Calculated properties

NaAu2 (Fd-3m, #227), In on the Au site (In_Au), substituted fraction x = 1/16 by PBE => substitution energy 0.10 eV
cubic antiperovskite K3AuO by PBEsol => bulk modulus 21 GPa
CuNi3I8 (C2/m), sheet, 1 layer by r²SCAN+rVV10 => density of states within about 0.2 eV of the Fermi level 0.380 states/eV per atom, spin polarisation near the Fermi level -0.28 %, largest spin moment on one atom 1.350 μB
In2BAs3 (Imm2) by PBEsol => lattice constant a 3.912 Å, lattice constant b 11.90 Å, lattice constant c 5.784 Å, density 5.738 g/cm³, mean distance to the nearest neighbour 2.272 Å, shortest distance between two atoms 2.063 Å
HfNiSi2 (1 0 0) (Pmn2_1, #31), 7.7-Å-thick slab by PBE => density of states within about 0.2 eV of the Fermi level 0.380 states/eV per atom
epsilon-InSe (P-6m2, #187), isolated sheet, 1L by r²SCAN+rVV10 => ionization potential 6.32 eV
L12-ordered Fe3Pt (1 1 1), 6.4-Å-thick slab by PBEsol => work function 4.99 eV
HfWO4 (1 0 0) (Pmn2_1, #31), 9.1-Å-thick slab by PET-MAD-S 1.6 (machine-learned potential) => surface energy 1.23 J/m²
anhydrite (CaSO4) (Cmcm), neutral Ca vacancy, 48-atom cell, from the pure elements by r²SCAN => defect formation energy 12.17 eV
HfZr2N3 (10-10) (P-3m1, #164), 11.1-Å-thick slab by PBEsol => work function 3.84 eV
SnGeS2, isolated sheet by HSE06 (remark: doubtful: it includes the strain energy of another functional's geometry) => energy of mixing from GeS and SnS as such sheets 3.115 meV/atom
Cr2SbBr2I (Pmm2, #25), isolated sheet, 2-layer by HSE03 => largest spin moment on one atom 3.677 μB
Li3Bi (P63/mmc), (0001) surface, 8.5 Å film by r²SCAN+D3(BJ) (remark: doubtful: it includes the strain energy of another functional's geometry) => surface energy 0.48 J/m²
2H-SnS2 (P-3m1), sheet, 1 layer by LDA => electron affinity 5.50 eV [experiment: SnS2 (P-3m1): electron affinity = 4.2 eV]
InTe (P6_3/mmc, #194) by LDA => calculated smallest direct gap 0.185 eV [experiment: InTe (P63/mmc): band gap = 1.8 eV (film, 2 layers, scanning tunnelling spectroscopy)]
KBiF6 (Ia-3), Cs substituting for K, 1 in 4 by PBE => lattice constant a 10.86 Å, mean distance from the doped site to its 6 nearest neighbours 2.986 Å, change in volume per atom 5.512 %
TaNb3 (Fm-3m, #225) by PET-MAD-S 1.6 (machine-learned potential) => shear modulus (Hill average) 16.99 GPa, Young's modulus (Hill average) 48.51 GPa, elastic constant C11 137.3 GPa, elastic constant C12 98.90 GPa, elastic constant C44 15.66 GPa, Poisson's ratio (Hill average) 0.428
Pt (0 0 1), 9.9-Å-thick slab by revPBE (remark: doubtful: it includes the strain energy of another functional's geometry) => surface energy 1.64 J/m² [experiment: Pt (Fm-3m): mean surface energy = 2.28 J/m² (solid at melting point)]
CsAlBr4 (Pnma), (001) surface, 5.1 Å film by PBE => electron affinity 2.30 eV
SrMgSe2 (P4/mmm, #123) by r²SCAN => lattice constant a 4.210 Å, lattice constant c 5.949 Å, density 4.250 g/cm³, mean distance to the nearest neighbour 2.975 Å, shortest distance between two atoms 2.975 Å
NbS (P-6m2) by PBEsol => density of states within about 0.2 eV of the Fermi level 0.594 states/eV per atom, mean Fermi velocity 5.865 10⁵ m/s
ScCu2InO4 (P-3m1, #164), Mg on the Cu site (Mg_Cu), 25% Mg doping by PBE => calculated gap between filled and empty levels 0.000 eV
WS2 (P63/mmc) by PBE => mean electron mass 0.51 electron masses
In2AlN3 (P3m1), Hg substituting for Al, 1 in 4 by PBEsol => substitution energy 5.32 eV